PET-MAD-S 1.6 (machine-learned potential) predicts that Cd₂SnGeAs₄ [#82] has a min. optical phonon freq. at Γ (imag. as negative) of 48.01 cm^-1.
MACE-MPA-0 (machine-learned potential) gives ZrTi3Pb2O4 [Amm2] a maximum phonon frequency at Γ (simulation cell) of 495.5 cm^-1 and an enthalpy of mixing ΔH_mix from the I4/mmm end members Zr₂PbO₂ and Ti₂PbO₂ of 9.416 meV atom⁻¹.
BLYP+D3(BJ) predicts that Rb₂NaInF₆ [#87] (+3.6% biaxial strain in the (110) plane) has a calculated minimum direct band gap of 4.932 eV.
PBEsol predicts that ordered Cd₀.₂₅Zn₀.₇₅Se [#6] has an atomic volume of 23.7 Å^3/atom.
HSE06 gives SnSi₃CGe₃ [#156] a Debye temperature Θ_D from the average sound velocity of 465.8 K.
PBEsol gives Hf₂Nb₂CN [#65] a density of states N(E) averaged over approximately E_F ± 0.2 eV of 0.468 states/eV per atom, a polarization-averaged intraband plasma energy of 4.178 eV and a directionally averaged resistivity–mean free path product of 13.83 10⁻¹⁶ Ω m².
PBEsol gives TiIrRhGa [#119] an elastic tensor component C13 of 185.0 GPa, an elastic tensor component C33 of 345.0 GPa, an elastic tensor component C44 of 114.7 GPa, a polarization-averaged intraband plasma energy of 4.867 eV, an ab-plane unscreened plasma frequency of 1.977 eV and a Drude plasma energy ħω_p along the c axis of 7.952 eV.
PET-MAD-S 1.6 (machine-learned potential) predicts that NbWTiC3 [P3m1] has a min. optical phonon freq. at Γ (imag. as negative) of 89.31 cm^-1.
rVV10 predicts that ordered TiSe₁.₅Te₀.₅ [#187] has an atomic volume of 24.1 Å^3/atom.
When TeO3 (R-3c) is measured, a = 4.9, c = 13.02 Å (powder X-ray diffraction) and the density is 5.08 g/cm³ (288 to 298 K). r²SCAN predicts that TeO₃ [#167] has a lattice parameter a of 4.945 Å, a unit-cell parameter c of 13.08 Å, a mass per unit volume of 6.317 g/cm^3 and an average nearest-neighbour interatomic distance of 1.917 Å.
PBEsol gives In₄Ga₃N₇ [#160] an elastic tensor component C44 of 54.14 GPa, a Poisson's ratio (Voigt–Reuss–Hill average) of 0.311, a Vickers hardness predicted by an empirical model of 9.840 GPa, a v_L (polycrystal) of 5.986 km s⁻¹, a transverse sound velocity v_t of the polycrystalline aggregate of 3.134 km s⁻¹ and a Debye temperature Θ_D from the average sound velocity of 436.1 K.
PBEsol+DMFT gives IrRh5Co4 [Cmmm] (remark: not the ground state) a largest paramagnetic-state d-shell local moment at long times of 0.646 μB, a maximum instantaneous local moment of a d shell of 1.631 μB and a quasi-particle mass in units of the bare band mass of 1.698.